silicon dioxide (I4/mmm, #139) by DFT (LDA) → calculated band gap 5.32 eV [measured: SiO2 (phase not stated): band gap 9.0 eV (indirect)]
Pb2ZrNbO6 (P4/mmm), -2.25% uniaxial strain along [001] by DFT-PBE → mean transverse strain 0.640 %
ordered PbS₀.₇₅Se₀.₂₅ (I4/mmm, #139) by DFT-PBE (remark: doubtful: it includes the strain energy of another functional's geometry) → energy relative to the P4/mmm order 0.683 meV/atom
RuAgO₃ (Fd-3m, #227), ε_[111] = +1%, uniaxial by PET-OMAD-S (machine-learned potential) → energy relative to the unstrained cell 0.725 meV/atom, uniaxial stress, positive in tension 1.886 GPa
palladium thiophosphate (P-3m1, #164), biaxially strained by -1% in the (0001) plane by PBE+D3(BJ) → static dielectric constant 8.3
AlBNAs (P-6m2, #187) by DFT (LDA) → mean electron effective mass 0.25 electron masses
Au₅Sb (R32, #155) by DFT-PBEsol → formation energy 0.03 eV per atom
ordered Ge₀.₃₇₅Si₀.₆₂₅ (Amm2, #38), ε_[010] = -0.8%, uniaxial by DFT-r2SCAN (remark: without LO-TO splitting) → highest zone-center phonon frequency 485 cm⁻¹
Fe₈PtNi₃ (P-3m1, #164), +1.5% axial strain along [0001] at fixed cross-section by DFT-PBEsol → mean distance to the nearest neighbour 2.511 Å, shortest distance from Fe to its first shell of neighbours 2.500 Å, longest distance from Fe to its first shell of neighbours 2.704 Å
Y₃In₄N₇ (C2/m, #12) by DFT-PBE (remark: doubtful) → hole mass (harmonic mean over directions) 0.602 m_e
strontium hafnate (Imma, #74) by DFT-PBE → density 7.428 g/cm³, mean distance to the nearest neighbour 2.184 Å, lattice constant a 5.846 Å, lattice constant b 8.209 Å, lattice constant c 5.853 Å, shortest distance from Hf to another atom 2.097 Å [measured: SrHfO3 (perovskite): density 7.74 g/cm³ (from unit-cell volume)]
ordered TaAs₀.₅P₀.₅ (Imm2, #44), +1% axial strain along [010] at fixed cross-section by RPBE → density of states within about 0.2 eV of the Fermi level 0.141 states/eV per atom
zinc-blende ZnSe (F-43m) by MACE-MPA-0+D3(BJ) (machine-learned potential) → bulk modulus 65 GPa [measured: bulk modulus 59.5 GPa (cubic, single crystal, 298 K, from single-crystal elastic constants at constant E)]
bcc tantalum metal by DFT-PBEsol → density of states within about 0.2 eV of the Fermi level 1.299 states/eV per atom, mean Fermi velocity 6.151 10⁵ m/s, shear modulus (Hill average) 70.47 GPa, Young's modulus (Hill average) 189.8 GPa, elastic constant C11 281.9 GPa, elastic constant C12 168.2 GPa [measured: shear modulus 69.2 GPa (bcc, polycrystal, 298 K), Young's modulus 186.33 GPa (0.08 mm wire), C11 261 GPa (bcc, single crystal, 300 K, adiabatic), C12 160 GPa (bcc, single crystal)]
NaLiBi2O6 (R3) by MACE-MPA-0 (machine-learned potential) (remark: without LO-TO splitting) → highest zone-center phonon frequency 635 cm⁻¹
HfZrCN (P2/m, #10), P2/m-ordered, unlike-pair fraction 25% by TPSS → calculated band gap 0.00 eV
Fe₂CoNi (P2/m, #10), ε_[010] = -1%, uniaxial by EAM (force field) → energy relative to the unstrained cell 0.466 meV/atom, uniaxial stress, positive in tension -1.289 GPa
Ti₄NbN₅ (C2/m, #12), biaxially strained by +2% in the (010) plane, cell otherwise fixed by DFT-r2SCAN → density of states within about 0.2 eV of the Fermi level 0.441 states/eV per atom, energy relative to the unstrained cell 15.80 meV/atom, mean in-plane stress, positive in tension 12.89 GPa
ScB2N3 (P-6m2) by PBE+D3(BJ) → volume 11.3 Å³ per atom
Bi₅SbSeTe₈, freestanding sheet, +2% equibiaxial in-plane strain by DFT-PBEsol → ionization potential 5.35 eV
HfRh3 (Pm-3m), at 10 GPa by DFT-PBEsol → density of states within about 0.2 eV of the Fermi level 0.804 states/eV per atom, mean Fermi velocity 4.626 10⁵ m/s, melting point 2730 K [measured: HfRh3 (Pm-3m) at ambient pressure: melting point 2278 K (quoted from Okamoto's review of the experimental Hf-Rh phase diagram)]
NiAs-type MoN (P63/mmc), +2% uniaxial strain along [11-20] by MACE-MPA-0 (machine-learned potential) → volume 10.0 Å³ per atom [measured: unstrained MoN (P63mc): volume 10.01 Å³/atom (diffraction)]
4H-silicon carbide, biaxially strained by +3% in the (0001) plane by DFT-PBEsol → strain normal to the (0001) plane -0.587 %
Y2ScInN4 (R3m) by MACE-MPA-0+D3(BJ) (machine-learned potential) → bulk modulus 173 GPa
MgInAlO4 (Imma), -2.25% biaxial strain in the (001) plane by DFT-PBEsol → calculated band gap 2.84 eV
CrCS (Pmn2₁, #31), biaxially strained by +1.6% in the (001) plane by MACE-MPA-0 (machine-learned potential) (remark: doubtful: it relaxed to a cell whose proportions differ from the given one's by over 8%) → volume 12.4 Å³ per atom
ordered Si₀.₅Ge₀.₅ (Pmma, #51) by DFT-PBE → bulk modulus 75 GPa
ordered Ge₀.₇₅Si₀.₂₅O₂ (C2, #5), ε_[100] = +1%, uniaxial by DFT-PBE → mean electron effective mass 0.52 electron masses
Al₄B₄N₄As₃P (P-6m2, #187), biaxially strained by +3% in the (0001) plane by PBEsol+D3 → calculated band gap 0.00 eV
wurtzite cadmium(II) sulfide (P6₃mc, #186), P = 1 GPa by HSE06@PBE → calculated band gap 2.04 eV [measured: CdS (P63mc) at ambient pressure: band gap 2.42 eV]
HfZrF8 (P2) by LAK → calculated smallest direct gap 6.393 eV
ordered Si₀.₅Ge₂.₅N₄ (Pm, #6), biaxially strained by +0.8% in the (001) plane by SevenNet-l3i5+D3(BJ) (machine-learned potential) → volume 12.2 Å³ per atom